Computed values

KRbLaYTe₄ in P2/m, +1.6% equibiaxial strain in (001) | r2SCAN | volume per atom: 39.4 A^3/atom
SrCaRuH₆ in F4̄3m | PET-MAD-S 1.6+D3(BJ) (machine-learned potential) | volume per atom: 11.0 A^3/atom
FeCoNi₂ in P4/mmm, -2% equibiaxial strain in (001) | OFR2 | volume per atom: 10.4 A^3/atom
Na₄GaCl₅ in C2/m | PET-MAD-S 1.6 (machine-learned potential) | volume per atom: 23.2 A^3/atom
platinum digermanide in Fm3̄m | PBEsol | volume per atom: 18.0 A^3/atom [lab value: PtGe2 (Pnnm): volume 17.39 Å³/atom (diffraction)]
ScAl2N3 in I-4m2, at 5 GPa | PET-OMAD-S (machine-learned potential) | volume per atom: 11.3 A^3/atom
Mg₄Al₃GaAs₄O₄ in P1 | HSE06 | volume per atom: 16.7 A^3/atom
cubic antiperovskite Ca₃GeO in Pm3̄m | r2SCAN+rVV10 | volume per atom: 20.6 A^3/atom [lab value: volume 21.14 Å³/atom (diffraction)]